DFT results

YAlO3 (Imma); DD-r²SCANH; computed band gap 7.28 eV
Ga4BP4Sb (R3m, no. 160), at 3 GPa; LDA; volume 18.8 Å³/atom
CaMgZnWO6 (R3, no. 146); r²SCAN (remark: doubtful); mean electron mass 2.22 m_e
CaPd2As2P2 (Immm); optB86b-vdW (remark: doubtful: the cell and its end members may not have kept one structure); energy of mixing from CaPd2P4 and CaPd2As4 in the I4/mmm structure 32.62 meV/atom
Ba2YZrO6 (C2/m, no. 12); HSE06; elastic Debye temperature 416.2 K
ordered Ge0.9Si0.1 (I-4, no. 82); r²SCAN; hole mass (harmonic mean over directions) 0.077 m_e
MgMoCu2 (P4/mmm, no. 123); r²SCAN; density of states within about 0.2 eV of the Fermi level 0.426 states/eV per atom; mean Fermi velocity 5.722 10⁵ m/s; Drude plasma energy (mean over directions) 6.067 eV; Drude plasma energy (in the basal plane) 6.897 eV; Drude plasma energy (along c) 3.910 eV; resistivity times mean free path, ρλ (mean over directions) 10.19 10⁻¹⁶ Ω m²
Au2ZnSiS2Se2 (C2); GGA-PBEsol; volume 21.6 Å³/atom
BiTlF6 (R-3, no. 148); r²SCAN (remark: doubtful: it relaxed to a cell whose proportions differ from the given one's by over 8%); computed band gap 2.98 eV
Ag2GaAlO4 (Pnnm, no. 58); GGA-PBEsol (remark: doubtful); static permittivity 11.1
Hg3Zn4Se7 (R3, no. 146); PET-OMat-S (machine-learned potential); elastic constant C44 17.99 GPa; Poisson's ratio (Hill average) 0.316; longitudinal speed of sound in a polycrystal 3.467 km/s; transverse speed of sound in a polycrystal 1.798 km/s; elastic Debye temperature 201.1 K
AgHg2ScSe4 (I-42m, no. 121); LDA; volume 27.1 Å³/atom
CsGaSe2 (C2/c, no. 15), at 1.5 GPa; r²SCAN; volume 31.9 Å³/atom
Ag5Sn (C2, no. 5), -2% biaxial strain in the (100) plane; LDA; volume 16.7 Å³/atom
Ti2Pt2GeSi (R3m, no. 160); GW (G0W0 from r²SCAN); computed band gap 1.35 eV
D022 VPt3, +0.75% uniaxial strain along [110]; r²SCAN+D3(BJ); volume 14.6 Å³/atom; vs observed: unstrained VPt3 (I4/mmm): volume = 14.58 Å³/atom (diffraction)
aluminum thiophosphate (I-4, no. 82), +1.5% biaxial strain in the (001) plane; OFR2; energy relative to the unstrained cell 0.496 meV/atom; mean in-plane stress, positive in tension 0.319 GPa
FePbF6 (Fm-3m, no. 225); PET-OMat-S (machine-learned potential); lowest optical phonon at the zone centre (negative if imaginary) -27.10 cm⁻¹
KAu2PSe4 (I222, no. 23); GW (G0W0 from r²SCAN); computed smallest direct gap 2.503 eV
Ba2CuNiGe6 (Amm2, no. 38), at 8 GPa; MACE-MPA-0 (machine-learned potential) (remark: without LO-TO splitting); top optical phonon 248 cm-1
SnMgSe2 (P63mc, no. 186), +1.6% uniaxial strain along [1-100]; HSE06; computed band gap 1.47 eV
Al2In2N2PAs (Pmm2), +2% biaxial strain in the (100) plane; r²SCAN; lattice constant a 3.768 Å; lattice constant b 7.239 Å; lattice constant c 5.338 Å; density 4.762 g/cm³; mean distance to the nearest neighbour 2.164 Å; shortest distance from Al to its first shell of neighbours 2.013 Å
ZrSnSSe3 (Cm); LDA; computed band gap 0.33 eV
Hf3TaCN3 (Pmmm, no. 47); GGA-PBEsol; volume 11.3 Å³/atom